DFT results

- monoclinic Er9Zr2Co2Ni6Bi11 [C2]: r2SCAN+rVV10 elastic shear modulus 52 GPa, E-modulus 130 GPa
- monoclinic Y4Ta12O35S [Cm]: r2SCANh bandgap calculated with spin–orbit coupling (SOC) 3.48 eV, mass density 7.96 g/cc, energy above the convex hull of competing phases 42 meV atom⁻¹
- triclinic Na3LiPt4As4S8 [P1]: rev-vdW-DF2 (remark: with spin-orbit coupling) energy above the convex hull of competing phases 52 meV atom⁻¹
- tetragonal Li3Al3Sb2Te2Br2 [P-4m2]: r2SCAN+rVV10 magnetic moment per atom 0.0 μB per atom
- tetragonal Rh2ZnB2 [I4/mmm]: revTPSS atomic volume 11 Å³/atom
- triclinic Ca23InPaW7O48 [P-1]: r2SCANh ΔEf -3.1 eV per atom
- monoclinic TlMg5Cd2InTe8 [P2_1/m]: r2SCAN mass density 4.77 g/cc, cohesive energy Ec 2.77 eV per atom
- TiMnFeCo [F-43m]: r2SCAN ΔEf -0.2 eV per atom
- tetragonal Co9PtAl5Te2 [I4mm]: r2SCAN (remark: the magnetic order is undecided) magnetic moment per atom 0.5 μB per atom
- SnGe9 [P21]: HSE06 computed Eg^dir 0.55 eV, bandgap calculated with spin–orbit coupling (SOC) 0.44 eV [experiment: Ge0.9Sn0.1 (alloy, Fd-3m): smallest direct gap 0.53 eV (film, 59 nm, 82 K, photovoltage spectroscopy)]
- rhombohedral Sr2Mg2ON2 [R-3m]: HSE06 computed bandgap 3.2 eV
- monoclinic YHfAu6 [P2_1/m], (120) slab: r2SCAN surface energy per unit area 1.1 J/m²
- rhombohedral AlVO3 [R3c]: HSE06 computed bandgap 3.0 eV
- rhombohedral Sn4As3 [R-3m]: a learned potential, on slabs that it relaxed and DFT didn't area-weighted surface energy of the Wulff shape (MLIP-relaxed slabs, no DFT relaxation) 0.61 J/m², surface area share of the dominant form in the equilibrium morphology (slabs relaxed by ML potential, not DFT) 37 %, Wulff shape flatness (MLIP-relaxed slabs, no DFT relaxation) 1.13, Wulff shape elongation (MLIP-relaxed slabs, no DFT relaxation) 1, Wulff shape sphericity (MLIP-relaxed slabs, no DFT relaxation) 0.95
- Co2TaGa [Fm-3m], (110) surface: r2SCAN work function φ 4.6 eV
- monoclinic La5O2NS4 [C2/m]: r2SCAN mass density 5.41 g/cc, energy above the convex hull of competing phases 3 meV atom⁻¹, cohesive energy Ec 6.30 eV per atom